Simulation summary

r²SCAN+D3(BJ)-ATM run on CaBiO3 (R3) finished: total (electronic + ionic) dielectric constant = 17.8
HSE03 run on SnTiO₃ (#11) finished: calculated band-gap energy = 2.85 eV; vs experiment: SnTiO3 (R-3): band gap = 1.82 eV (powder, diffuse reflectance)
DFT-PBEsol run on YRhSi (P4/nmm) finished: mean density of states in a window of roughly ±0.4 eV centred on EF = 0.652 states/eV per atom
RS-DDH run on Rb₂LiIrBr₆ (#164), +2.4% biaxial strain parallel to (112̄0), zero out-of-plane strain finished: calculated direct band gap = 4.428 eV